First-principles data

Compound  Space group  System  Functional  Remark  Result  measured
lanthanum oxytelluride  I4/mmm  uniaxially strained by +2.25% along [110], zero transverse strain  DD-RSH-CAM  -  theoretical smallest direct gap 3.177 eV  -
Br₂NiSe₆  P-1  with the lattice vectors of PdSe₆Br₂  HSE06  -  theoretical smallest direct gap 1.820 eV  -
Ge5Si  P3m1  +1.6% uniaxial strain along [0001], other dimensions held  LDA  doubtful: the gap is so narrow that the bands may be crossed or inverted  theoretical smallest direct gap 0.075 eV  -
Cs2O  Fm-3m  on the lattice of Rb2O  PBE0  -  theoretical smallest direct gap 3.773 eV  unstrained Cs2O (R-3m): smallest direct gap 2.2 eV (powder, 4.2 K, optical absorption)
KLi₃S₄Ti  P-43m  -  LDA  -  theoretical smallest direct gap 2.932 eV  -
Pb₅S₄Te  C2/m  -  HSEsol  -  theoretical smallest direct gap 0.752 eV  -
CuAu-ordered CuInS2  P-4m2  +0.5% biaxial strain in the (001) plane  HISS  -  theoretical smallest direct gap 1.780 eV; elastic strain energy 0.290 meV/atom; mean biaxial stress (tension positive) 0.436 GPa  unstrained CuInS2 (chalcopyrite, I-42d): band gap 1.5 eV (298 K)
HfN₂STi  I4mm  -  LDA  -  theoretical smallest direct gap 0.529 eV  -
HfS₁₀Ti₄  C2/m  (001) biaxial strain, ε = -1.6%  HSE06  -  theoretical smallest direct gap 0.788 eV  -
LaO2  Amm2  -  PBEsol  -  theoretical smallest direct gap 2.996 eV  -
Mg₅Se₄Te  R3m  -  PBEsol  -  theoretical smallest direct gap 1.436 eV  -
HgIn₄P₄Se  R3m  -  HSE06  -  theoretical smallest direct gap 1.029 eV; reciprocal of the direction-averaged inverse hole effective mass 0.192 mₑ  -
monoclinic nitrogen(IV) oxide  P2₁/c  pressure: 4 GPa  PBEsol+D3  -  theoretical smallest direct gap 2.236 eV  -
Cs₂Te₅  C2/m  -  SCAN  -  theoretical smallest direct gap 0.871 eV  -
AlN₂Sc  P4/nmm  pressure: 3 GPa  HSE06  -  theoretical smallest direct gap 1.260 eV  -
magnesium metastannate  R32  -  HSE06  -  theoretical smallest direct gap 4.106 eV  -
AsBrSr₂  R-3m  (0001) biaxial strain, ε = +3.6%  WC  -  theoretical smallest direct gap 1.513 eV  -
α-rubidium azide  I4/mcm  -  HSE06  -  theoretical smallest direct gap 5.529 eV  -
Ba₂InO₆P  Fm-3m  (001) biaxial strain, ε = +0.75%  DD-r²SCANH  -  theoretical smallest direct gap 3.131 eV  -
cubic perovskite caesium magnesium chloride  -  -  B3PW91  -  theoretical smallest direct gap 5.984 eV; isotropic shear modulus μ (Hill approximation) 19.77 GPa; isotropic Young's modulus in the Voigt–Reuss–Hill (VRH) scheme 49.28 GPa; C11 54.77 GPa; C12 21.20 GPa; C44 22.05 GPa  CsMgCl3 (P63/mmc): band gap 8.5 eV
CsKAgSb  P21/m  -  DD-r²SCANH  -  theoretical smallest direct gap 2.136 eV  -
Cd₂HgMgSe₄  Pmm2  with the lattice vectors of Cd₂HgMgS₄  evGW0@r²SCAN  -  theoretical smallest direct gap 1.856 eV  -
alpha-quartz germanium oxide  P3₁21  shear strain of +4.5% between the [1-100] and [11-20] directions  M05  -  theoretical smallest direct gap 6.545 eV  unstrained GeO2 (hexagonal, quartz type, P3121): band gap 6.6 eV
O₈Sc₃Y  Cm  -  r²SCAN0  -  theoretical smallest direct gap 6.670 eV  -
Cd₂SSe  C2/m  -  HSE06  -  theoretical smallest direct gap 0.774 eV  -
BeGeN2  I-42d  +2.4% biaxial strain in the (001) plane, other dimensions held  HSE06  -  theoretical smallest direct gap 4.394 eV  unstrained BeGeN2 (Pmc21): band gap 4.9 eV (powder, diffuse reflectance)
Hg₃MgSeTe₃  R3m  (0001) biaxial strain, ε = -0.8%  HSE06  -  theoretical smallest direct gap 0.190 eV; elastic strain energy 1.031 meV/atom; mean biaxial stress (tension positive) -0.619 GPa  -
AgBrCaI₂  C2  -  PBEsol+D3(BJ)  -  theoretical smallest direct gap 2.862 eV  -
K2Ta2SeS3  P3m1  -  PBEsol  -  theoretical smallest direct gap 1.179 eV  -
AlGa₃P₄  R3m  -  OFR2  -  theoretical smallest direct gap 1.898 eV  -
BrI₂La  P2₁/m  -  r2SCAN  -  theoretical smallest direct gap 2.692 eV  -
SSeTi  Pnma  with the lattice vectors of ZrSSe  HSE06  -  theoretical smallest direct gap 1.514 eV  -